Computed values

[SevenNet-l3i5 (machine-learned potential)] Pb3S2Se [#139]: C44 = 7.58 GPa, ν_VRH = 0.334, vL (polycrystal) = 3.147 km/s, transverse wave speed cT in a polycrystalline solid = 1.572 km/s, ΘD (elastic) = 172.7 K
[PBE] lead(II) titanate (PbTiO3) [#221], using the PbZrO3 cell parameters: calculated energy band gap = 1.58 eV
[GLLB-SC] ordered AlAs0.25Sb0.75 [#8], -0.75% (010) biaxial strain: hole effective mass mh* harmonically averaged over directions = 0.254 m_0
[GFN1-xTB (tight binding)] ordered Al0.25Ga0.75Sb0.25P0.75 [#160]: lowest zone-center optical phonon frequency (negative if imaginary) = 66.47 cm⁻¹
[PBE] ordered BiGaSe0.5S1.5Te, atomically thin sheet (remark: doubtful): electron affinity = 4.91 eV
[PBEsol] In2MnTe4Ti [#121]: highest spin magnetic moment among all atomic sites = 3.958 μB
[MACE-MPA-0 (machine-learned potential)] Ba3FeN3 [P63/m], -3% biaxial strain in the (0001) plane: mean atomic volume = 22.3 Å³ per atom
[MACE-MPA-0 (machine-learned potential)] CdFe4Mn2Pb [#166]: bulk modulus = 110 GPa
[Stillinger-Weber (force field)] Cd5S4Se [Cm], +3% biaxial strain in the (010) plane: mean atomic volume = 26.5 Å³ per atom
[HSE06@PBE] Bi4SnTe7 [#164], +1.2% (0001) biaxial strain (remark: doubtful: the step to a band edge, which was taken from another method's bands, may not hold here): calculated energy band gap = 0.48 eV
[MACE-MPA-0 (machine-learned potential)] CaGe2Pd2 [#139]: mean atomic volume = 19.2 Å³ per atom
[PBEsol] iron monoboride (FeB) [#63]: average DOS within approximately ±0.2 eV of the Fermi level = 0.797 states/eV per atom, avg. Fermi velocity vF = 2.541 10⁵ m/s, spin polarization ratio near the Fermi energy = -54.49 %, highest spin magnetic moment among all atomic sites = 1.204 μB [lab value: FeB (Pnma): ordered moment = 1.1 μB (for Fe, 4 K, magnetisation)]
[SevenNet-0 (machine-learned potential)] CdNaO2 [#123]: mean atomic volume = 13.0 Å³ per atom
[PBEsol] FeH2MnO4 [#26], at a pressure of 4 GPa: average DOS within approximately ±0.4 eV of the Fermi level = 0.411 states/eV per atom, spin polarization ratio near the Fermi energy = -36.04 %, highest spin magnetic moment among all atomic sites = 3.421 μB
[revTPSS] Ag4AsI [#139]: average DOS within approximately ±0.2 eV of the Fermi level = 0.364 states/eV per atom
[PET-OMat-S (machine-learned potential)] Co2Mn2N [#123], (110) biaxial strain, ε∥ = +2%, ε⊥ = 0: energy relative to the unstrained structure = 9.969 meV per atom, average in-plane stress (tensile positive) = 7.070 GPa